Calculated properties

Task: estimate the rigid-ion Morse (force field) result for SrAl2ZrO6 (R32).
Answer: average volume per atom 10.4 A^3/atom

Q: What does SevenNet-0 (machine-learned potential) give for CeZnCuO₄ (I4mm, tetragonal)?
A: The average volume per atom is 12.4 A^3/atom.

Task: estimate the DFT (PBE) result for GaNbC₂ (P3m1, trigonal).
Answer: average volume per atom 13.8 A^3/atom

Q: What does DFT (PBE) give for Sr2NbTiO6 (I4/m)?
A: The average volume per atom is 12.8 A^3/atom.

Task: estimate the MACE-MPA-0 (machine-learned potential) result for Mn₃TeO₆ (R3̄, rhombohedral) (remark: not the ground state).
Answer: average volume per atom 12.8 A^3/atom
In experiments on Mn3TeO6 (R-3), the volume is 12.11 Å³/atom (293 K, diffraction).

Task: estimate the GFN1-xTB (tight binding) result for SnGe3 (R3m) (+0.5% biaxial strain in the (0001) plane).
Answer: average volume per atom 26.4 A^3/atom

Task: estimate the DFT (PBEsol) result for BaSrHgBi₂ (P3m1, trigonal).
Answer: average volume per atom 36.4 A^3/atom

Task: estimate the DFT (PBE) result for AgInTe2 (R3m) (+1.6% biaxial strain in the (11-20) plane).
Answer: average volume per atom 35.9 A^3/atom
When unstrained AgInTe2 (I-42d) is measured, the volume is 33.02 Å³/atom (diffraction).

Task: estimate the MACE-MPA-0 (machine-learned potential) result for erniggliite (Tl₂As₂SnS₆) (+0.5% uniaxial strain parallel to [0001]).
Answer: average volume per atom 27.3 A^3/atom
Experimentally, unstrained Tl2As2SnS6 (P-3) has a volume of 25.17 Å³/atom (diffraction).

Q: What does PET-OMat-S (machine-learned potential) give for La₂ScAlO₆ (Pm, monoclinic)?
A: The average volume per atom is 15.5 A^3/atom.

Task: estimate the rVV10 result for InBN₂ (P6̄m2, hexagonal).
Answer: average volume per atom 15.6 A^3/atom

Task: estimate the SevenNet-l3i5 (machine-learned potential) result for K3Sb (P63/mmc).
Answer: average volume per atom 44.0 A^3/atom
When K3Sb (P63/mmc) is measured, the volume is 42.02 Å³/atom (diffraction).

Q: What does PBE+D3(BJ) give for Pb₉TiO₁₁ (P4, tetragonal)?
A: The average volume per atom is 18.4 A^3/atom.

Task: estimate the DFT (PBEsol) result for AuSi₄ (Ccce, orthorhombic) (external pressure of 2.5 GPa).
Answer: average volume per atom 15.6 A^3/atom

Q: What does RPBE+D3 give for InGaSb₂ (P3m1, trigonal) (-3.6% uniaxial strain parallel to [112̄0])?
A: The average volume per atom is 32.1 A^3/atom.

Q: What does DFT (PBE) give for Ge₂BiSbTe₅ (Cm, monoclinic) ((010) biaxial strain, ε = +3%)?
A: The average volume per atom is 35.0 A^3/atom.